crystal & space group & case & experiment & functional & result \\
\hline
Sn$_{2}$CuCoSc$_{2}$ & P3m1 & - & - & GGA-PBEsol & bulk elastic modulus 103 GPa \\
PtZnO$_{3}$ & R3c & - & - & r2SCAN meta-GGA & magnetic moment 0.00 μ_B/atom \\
Ga$_{2}$Cu$_{2}$Se$_{3}$S & C2 & (11$\bar{1}$) slab & - & r2SCAN meta-GGA & surface formation energy 0.44 J m⁻² \\
Ir$_{6}$Sc$_{2}$B & Fm$\bar{3}$m & (331) slab & - & GGA-PBEsol & surface formation energy 2.94 J m⁻² \\
BaCaMgSb2 & Cmc21 & - & - & r2SCAN+rVV10 & density 4.47 g cm⁻³; energy relative to the most stable decomposition products -46 meV atom⁻¹; cohesive energy per atom 3.53 eV per atom \\
PdHf$_{2}$Sb$_{3}$ & P$\bar{4}$m2 & - & - & GGA-PBEsol & magnetic moment 0.00 μ_B/atom \\
rock-salt stannous telluride & Fm$\bar{3}$m & - & density = 6.45 g/cm³ (cubic), cohesive energy = 568 kJ/mol (heats of formation) & r2SCAN+rVV10 & density 6.46 g cm⁻³; energy relative to the most stable decomposition products -39 meV atom⁻¹; cohesive energy per atom 3.27 eV per atom \\
3R-RhCuO$_{2}$ & - & - & volume = 11.71 Å³/atom (diffraction) & r2SCAN meta-GGA & mean atomic volume 11.7 A^3/atom \\
Ga$_{6}$Ba$_{5}$O$_{14}$ & Cmc2$_{1}$ & - & - & r2SCAN+rVV10 & minimum optical phonon frequency at q = 0 -7 cm⁻¹; highest zone-centre vibrational frequency including the LO shift 754 cm⁻¹ \\
Cr$_{2}$ThB$_{6}$ & Immm & - & volume = 9.67 Å³/atom (diffraction) & r2SCAN meta-GGA & mean atomic volume 9.4 A^3/atom \\
Heusler Pd2MnGe & Fm-3m & - & - & r2SCAN meta-GGA & density 9.53 g cm⁻³; energy relative to the most stable decomposition products 63 meV atom⁻¹; cohesive energy per atom 4.25 eV per atom; electronic density of states at the Fermi level N(E$_{F}$) 0.41 per eV per atom \\
AuSbSe & Pca2$_{1}$ & - & - & r2SCAN+D4 & shear modulus 15 GPa; Young's modulus E 40 GPa \\